Calculated properties

crystal, space group, system, theory, remark, result, observed
YScGeSiO7, P1, -, DFT (PBE), -, average distance from Sc to its 6 nearest neighbors 2.139 angstrom, -
orthorhombic W5Mo, "Cmmm, orthorhombic", "(010) facet, 9.0 Å film", DFT (PBE), -, E_surf 3.20 J/m², -
hexagonal MoVS4, "P-6m2, hexagonal", "Va_V^{0} defect, 24-atom cell", DFT (LDA), -, D(E) averaged from about 0.4 eV below to about 0.4 eV above EF 0.305 states/eV per atom, -
monoclinic Hf2Sn2Se3S5, "Cm, monoclinic", -, r2SCAN+rVV10, doubtful: it includes the strain energy of another functional's geometry, ΔHf -1.10 eV/atom, -
monoclinic WSTe, "Cm, monoclinic", "2D slab, 2 layers", r2SCAN+D3(BJ)-ATM, doubtful, E_vac − E_CBM 4.26 eV, -
CoWP, Pnma, "(010) surface, 7.5 Å film", DFT (PBE), -, avg. NN distance rNN 2.298 angstrom; geometric slab thickness excluding atomic radii 5.845 angstrom; shortest nearest-neighbor distance 2.215 angstrom, -
orthorhombic zirconium digermanide, "Cmcm, orthorhombic", "(001) facet, 3.8 Å film", DFT (PBE), -, E_vac − EF 4.04 eV, -
monoclinic AuAgTe4, "P2/c, monoclinic", "H_i^{0} defect, 24-atom cell, from the pure elements", PET-OMAD-S (machine-learned potential), -, formation energy E_f 0.52 eV, -
tetragonal SrAuSi3, "I4mm, tetragonal", "(100) facet, 4.4 Å film", DFT (PBEsol), -, theoretical E_gap 0.00 eV, "bulk SrAuSi3 (I4mm): band gap = 0 eV (a metal, no gap)"
CdZnS2, R3m, "neutral Cd vacancy, 28-atom cell, from the pure elements", DFT (PBE), doubtful: it includes the strain energy of another functional's geometry, formation energy E_f 3.31 eV, -
C11b molybdenum digermanide, -, "Ti_Mo defect, under +1% of biaxial strain in the (001) plane, 1 in 9", optB88-vdW, -, D(E) averaged from about 0.4 eV below to about 0.4 eV above EF 0.313 states/eV per atom, -
monoclinic Cs3KAg2Bi2, "Pm, monoclinic", -, DFT (PBE), -, hole effective mass (harmonic mean over directions) 2.740 m0; excess enthalpy over a mechanical mixture of Cmcm K2AgBi and Cmcm Cs2AgBi 8.852 meV atom⁻¹, -
S, Pm-3m, "(001) surface, 20.3 Å film", DFT (PBEsol), "doubtful: the cells may differ in a second way, such as a distortion that only some of them made, so their differences needn't come from the stated change", E_vac − EF 5.53 eV, S (Fddd): work function = 5.4 eV
trigonal SnGe3, "P-3m1, trigonal", "(10-10) facet, 3.6 Å film, hydrogen-capped", r2SCAN+D3(BJ)-ATM, doubtful: it includes the strain energy of another functional's geometry, surface energy referenced to the bulk and molecular H2 0.347 J/m², -
orthorhombic Ta2W2CN3, "Imm2, orthorhombic", -, DFT (PBEsol), -, atomic volume 10.4 Å³/atom, -
CuPt-ordered AlGaAs2, -, "As_Al^{0} defect, 28-atom cell, from the pure elements", PET-OMat-S (machine-learned potential), -, formation energy E_f 2.18 eV, -
molybdenum, -, "(110) facet, 11.2 Å film", r2SCAN+SOC, -, E_vac − EF 4.51 eV, work function = 4.95 eV ((110) face)
zinc-blende BP, F-43m, "(110) surface, 16.1 Å film", DFT (PBE), -, theoretical minimum vertical band gap 1.462 eV, "BP (F-43m): smallest direct gap = 4.25 eV (film, photo- and electroreflectance)"
orthorhombic KC, "Immm, orthorhombic", -, HSE03, -, theoretical minimum vertical band gap 4.279 eV, -
ScCuS2, P3m1, "(11-20) surface, 7.4 Å film", HSEsol, -, theoretical minimum vertical band gap 2.455 eV, bulk ScCuS2 (P3m1): smallest direct gap = 2.3 eV (optical absorption)
cubic Li2CdPd, "Fm-3m, cubic", "Sb_Pd defect, 1 in 8", PET-OMat-S (machine-learned potential), -, substitution energy E_sub 0.02 eV, -
Mg3ICl5, P31m, "sheet, 2 layers", rev-vdW-DF2, -, ionisation energy 7.30 eV, -
Na2CdSnTe4, I-42m, "(100) surface, 12.3 Å film", DFT (PBEsol), -, avg. NN distance rNN 2.926 angstrom; geometric slab thickness excluding atomic radii 11.45 angstrom; shortest nearest-neighbor distance 2.758 angstrom, -
Si, C2/m, "(110) surface, 6.5 Å film, hydrogen-capped", DFT (r2SCAN), -, E_vac − E_CBM 3.00 eV, -
2H β-gallium(II) selenide, -, "Cl_Se defect, under +2.4% of biaxial strain in the (0001) plane, 1 in 16", PBEsol+D3(BJ), doubtful, net μ_spin per cell 0.412 μ_B; largest local spin magnetic moment μ_spin 0.031 μ_B, -
orthorhombic Sc2AlInN4, "Pmm2, orthorhombic", "v_In^{0} defect, under -1.6% of biaxial strain in the (001) plane (on the ordered crystal's own axes), 32-atom cell", DFT (PBEsol), "doubtful: the moment doesn't fit the electron count, so bands are partly filled on this k-mesh", theoretical max. energy gap near EF 1.072 eV; theoretical E_LUMO − E_HOMO 0.000 eV, -
rhombohedral GaAl, "R-3m, rhombohedral", -, MS2, -, D(E) averaged from about 0.4 eV below to about 0.4 eV above EF 0.384 states/eV per atom, -
trigonal SrZn2AsSb, "P3m1, trigonal", "(11-20) facet, 8.7 Å film", DFT (PBE), doubtful: it includes the strain energy of another functional's geometry, E_surf 0.48 J/m², -
tetrataenite (NiFe), -, "(110) facet, 7.0 Å film", DFT (PBEsol), -, D(E) averaged from about 0.2 eV below to about 0.2 eV above EF 1.027 states/eV per atom; DOS spin polarization near EF -70.88 %; largest local spin magnetic moment μ_spin 2.891 μ_B, -
monoclinic Al4P3As, "Cm, monoclinic", "As_Al^{0} defect (site 1 of 4), 48-atom cell", revTPSS, -, theoretical max. energy gap near EF 0.758 eV; theoretical E_LUMO − E_HOMO 0.347 eV, -
tetragonal indium bismuthide, "P4/nmm, tetragonal", "(100) facet, 9.8 Å film", DFT (PBEsol), doubtful, D(E) averaged from about 0.2 eV below to about 0.2 eV above EF 0.397 states/eV per atom, -
tetragonal Pb4SSe3, "P4/mmm, tetragonal", "(110) facet, 9.1 Å film", DFT (PBEsol), -, E_surf 0.30 J/m², -